Computed values

- SnGeS$_3$, sheet, biaxially strained in plane by +1%: PBEsol E$_{vac}$ − E$_{VBM}$ 5.58 eV
- ordered Ti$_{0.5}$Zr$_{0.5}$O$_2$ (C2/m): PBEsol theoretical VBM–CBM gap 3.17 eV [experiment: Ti0.5Zr0.5O2 (alloy, Pbcn): band gap = 3.65 eV (diffuse reflectance at room temperature)]
- C$_{14}$H$_8$Se$_2$ (P2$_1$/c), (100) biaxial strain, ε = +1%: rVV10 volume per atom 11.6 Å³/atom [experiment: unstrained C14H8Se2 (P21/c): volume = 12.07 Å³/atom (298 K, diffraction)]
- Sc$_2$S$_2$Se (Immm), +1.5% [001]/[100] shear strain: PET-MAD-S 1.6 (machine-learned potential) strain energy per atom 0.687 meV per atom, shear component of the stress tensor 0.652 GPa
- CdZnTe2 (P-4m2): HSEsol theoretical VBM–CBM gap 1.59 eV
- Cu$_2$CdIn$_2$Se$_5$ (Cm): r²SCAN+SOC (remark: doubtful: it includes the strain energy of another functional's geometry) formation energy per atom -0.59 eV atom⁻¹
- MnPtCoAl (F$\bar{4}$3m): r2SCAN volume per atom 13.2 Å³/atom
- Ti2PtSe6 (C2/m), at 3 GPa: LDA theoretical VBM–CBM gap 0.00 eV
- HfSnO$_4$ (P$\bar{4}$m2), pressure: 3 GPa: PBEsol theoretical VBM–CBM gap 1.93 eV
- TiCr$_2$S$_6$ (C2/m), under uniaxial strain of -0.75% in the [010] direction: r²SCAN+rVV10 volume per atom 17.8 Å³/atom
- S (P2$_1$/c): LDA theoretical lowest direct bandgap 2.259 eV
- TiNi$_2$Pt (P4/mmm): optB88-vdW (remark: doubtful: the average over energy may be far from the value at the Fermi level itself, and can even change the other way) electronic density of states near the Fermi level (within about 0.2 eV) 0.356 states/eV per atom
- Mo3Co3Cu (R3m), at 12 GPa: N12 electronic density of states near the Fermi level (within about 0.2 eV) 1.108 states/eV per atom, spin polarization around the Fermi energy -1.67 %, largest atomic spin magnetic moment 0.593 Bohr magnetons
- Zr6AuSn (Pm-3): PBEsol K$_0$ 121 GPa
- dimorphite (As$_4$S$_3$) (Pnma), pressure: 1.5 GPa: rev-vdW-DF2 volume per atom 23.4 Å³/atom [experiment: As4S3 (Pnma) at ambient pressure: volume = 26.28 Å³/atom (diffraction)]
- Cr2ZnN (P63/mmc): HSE06 formation energy per atom 0.42 eV atom⁻¹
- CBrN (Imm2): rev-vdW-DF2 volume per atom 23.8 Å³/atom
- BN (F-43m), +3.6% shear strain between [110] and [001]: RS-DDH lowest photon energy hν with α ≥ 10 μm⁻¹ 10.80 eV, reflectance at 589 nm 11.44 %, refractive index at 589 nm 2.022, imaginary part of the refractive index at 589 nm 0.000, refractive index at 193 nm 2.177, imaginary part of the refractive index at 193 nm 0.000 [experiment: unstrained BN (cubic, F-43m): refractive index = 2.12]
- CuGePS (R3m): PET-OMAD-S (machine-learned potential) K$_0$ 85 GPa
- V$_2$FeCo$_3$ (C2): SOGGA11 electronic density of states near the Fermi level (within about 0.2 eV) 1.401 states/eV per atom, spin polarization around the Fermi energy -29.21 %, largest atomic spin magnetic moment 1.924 Bohr magnetons
- AgCu$_2$SbTe$_4$ (I$\bar{4}$2m): r2SCAN c$_{33}$ 65.16 GPa, c$_{44}$ 24.13 GPa, Hill-averaged Poisson ratio 0.338, longitudinal sound speed in the polycrystalline material 3.480 km s⁻¹, polycrystalline transverse sound velocity 1.720 km s⁻¹, θ$_D$ from elastic constants 186.0 K
- FeCo$_3$N (Pm$\bar{3}$m): r²SCAN+SOC electronic density of states near the Fermi level (within about 0.2 eV) 0.595 states/eV per atom, largest atomic spin magnetic moment 3.229 Bohr magnetons, magnitude of the largest atomic orbital magnetic moment 0.064 Bohr magnetons
- ZrTiSe2S2 (P2/m), +1.5% biaxial strain in the (100) plane: LDA (remark: doubtful: the gap is so narrow that the bands may be crossed or inverted) theoretical lowest direct bandgap 0.253 eV
- C$_{14}$H$_4$Se$_{12}$ (P2$_1$), at the lattice parameters of C$_{14}$H$_4$S$_{12}$: mTASK m$_e$* 2.51 m_0